DFT results

Compound & Symmetry & System & Functional & Remark & Result & experimental value \\
\hline
hexagonal tantalum heminitride & P$\bar{3}$1m & neutral nitrogen vacancy (V$_{\mathrm{N}}$) (site 2 of 2), 27-atom cell, Ta-rich & PBE & - & formation energy E$_f$ 0.40 eV & - \\
(0 1 0)-oriented AlIn$_2$PSb$_2$ surface & Imm2 & 11.0 Å film & HSE06 & doubtful: the step to a band edge, which was taken from another method's bands, may not hold here & IP 4.89 eV & - \\
ordered SnS$_{1.8}$Se$_{0.2}$ & Cm & two-dimensional crystal, 1 layer & PBE+D3(BJ) & doubtful & IP 6.37 eV & - \\
AgInSe2 & P3m1 & - & LDA & without LO-TO splitting & highest-frequency Γ mode without LO–TO splitting 222 cm-1 & AgInSe2 (I-42d): highest zone-centre phonon = 219 cm⁻¹ (single crystal, polarised far-infrared reflectivity at room temperature) \\
(0 0 1)-oriented MnP-type nickel monosilicide surface & - & 11.3 Å film & r2SCAN+rVV10 & - & vacuum work function 4.59 eV & NiSi (Pnma): work function = 4.84 eV (approximate value) \\
Ga$_4$In$_2$SeS$_5$ & - & two-dimensional crystal & PBE & - & a-axis lattice constant 3.754 angstrom; b 19.53 angstrom; vertical distance between the top and bottom atoms 5.196 angstrom & - \\
platinum disulphide & P$\bar{3}$m1 & two-dimensional crystal, 3 layers & HSE06 & - & E$_{vac}$ − E$_{CBM}$ 4.76 eV & - \\
InGaNAs & P3m1 & - & PBE+D3(BJ) & - & density of states within about 0.4 eV of the Fermi energy 0.308 states/eV per atom & - \\
lead monoselenide & - & (110) thin film, about 13 Å thick, with Sn for the outermost Pb & HSE06@PBE & - & calculated band-gap energy 1.28 eV & - \\
(0 1 0)-oriented ZnNiZr$_2$Ge$_2$ surface & Immm & 7.7 Å film & SevenNet-l3i5 (machine-learned potential) & - & surface energy σ 1.53 J m-2 & - \\
AlCu$_2$ScO$_4$ & C2/m & - & PBEsol & - & static dielectric constant ε$_0$ 11.9 & - \\
(0 1 0)-oriented PdHfSi surface & Pnma & 3.9 Å film & PBE & - & average nearest-neighbor distance ⟨d$_{NN}$⟩ 2.574 angstrom; film thickness measured between the outermost atomic centers 2.621 angstrom; shortest interatomic distance d$_{min}$ 2.508 angstrom & - \\
SnSiGe2 & P3m1 & (11-20) surface, 8.2 Å film, hydrogen-capped & optB88-vdW & - & IP 4.86 eV & - \\
SnGeSb$_4$Se$_8$ & - & two-dimensional crystal & LDA & doubtful & IP 5.52 eV & - \\
(1 1 0)-oriented LaNO$_4$ surface & I4$_1$/amd & 10.0 Å film & PBEsol & - & IP 6.10 eV & - \\
(1 1 1)-oriented dicopper oxide surface & Pn$\bar{3}$m & 7.5 Å film & CHGNet 0.3.0 (machine-learned potential) & - & surface energy σ 0.51 J m-2 & - \\